Simulation summary

Crystal; Symmetry; System; Method; Remark; Result; measured
Ag4Hg3Sn2Se9; P1; -; r²SCAN+rVV10; -; "shear modulus 10 GPa; Young's modulus 27 GPa"; -
SnMoO2; C2/m; -; r²SCAN; -; volume 14.7 Å³ per atom; -
Mn2FeAl3; P4/mmm; -; PBEsol; -; volume 12.2 Å³ per atom; -
Cs2WSe4; Pnma; -; r²SCAN+rVV10; -; energy of formation -1.04 eV per atom; -
NH4CaCl3; Pmc21; (010) face; r²SCAN; -; surface energy 0.26 J/m²; -
ZnBeTe2; P-4m2; -; the Wannier-Mott model (on r²SCAN's masses and permittivity); by the Wannier-Mott model; calculated binding energy of the exciton that the optical gap counts 0.05 eV; -
monoclinic FeGe; -; -; r²SCAN; -; bulk modulus 110 GPa; FeGe (cubic B20, P213): bulk modulus = 130 GPa (295 K, high-pressure synchrotron powder diffraction)
YMgSb; I4/mmm; -; r²SCAN+rVV10; -; "shear modulus 39.4 GPa; Young's modulus 99 GPa"; -
NaCl-type BaO; -; -; r²SCAN; -; bulk modulus 76 GPa; bulk modulus = 72 GPa (adiabatic)
Mo2Ni3Ge; R-3m; -; r²SCAN; -; net moment 0.21 μB per atom; -
Pb3TiO5; Pmmn; -; r²SCAN+rVV10; -; bulk modulus 51 GPa; -
CeScGe; I4/mmm; -; r²SCAN; -; volume 25.2 Å³ per atom; -
Co2VGa; Fm-3m; -; r²SCAN; -; energy of formation -0.32 eV per atom; formation enthalpy = -113 kJ/mol, or -0.294 eV per atom (at 298 K, by direct synthesis calorimetry)
Pt6Si5; P21/m; (102) surface; r²SCAN; -; work function 4.95 eV; -
SrCaYRuO6; Pc; -; r²SCAN; -; "shear modulus 73 GPa; Young's modulus 188 GPa"; -
VCr2C2; Cmcm; -; PBEsol; -; bulk modulus 316 GPa; -
α-GaPO4; -; -; G0W0 with spin-orbit coupling; -; calculated band gap 8.30 eV; band gap = 7.1 eV
double perovskite LiLa2NbO6; -; -; HSE06; -; calculated band gap 5.16 eV; -
MgZnS2; P-4m2; (100) surface; r²SCAN+rVV10; -; surface energy 0.72 J/m²; -
Ca2NiAlO5; Ima2; (011) face; r²SCAN; -; surface energy 1.52 J/m²; -
RbZn4As3; P4/mmm; -; r²SCAN; -; volume 22.4 Å³ per atom; volume = 22.52 Å³/atom (200 K, diffraction)
La8Ge5Se; I-4; -; r²SCAN; -; volume 29.1 Å³ per atom; -
Cs2RuO4; Pnma; bands: r2scan, kelvin: 600; r²SCAN+DMFT on the frontier bands at 600 K; -; instantaneous local moment along one axis by DMFT on the frontier bands 1.99 μB; -
Ti2GaN; P63/mmc; -; PBEsol+DMFT at 600 K with a fixed double counting, paramagnetic; -; "paramagnet's gap by DMFT 0.0 eV; mass enhancement by DMFT 1.17; electronic heat capacity coefficient γ by DMFT, per formula unit 5.0 mJ/(mol K²); instantaneous local moment by DMFT 1.547 μB; lasting local moment by DMFT 0.10 μB"; -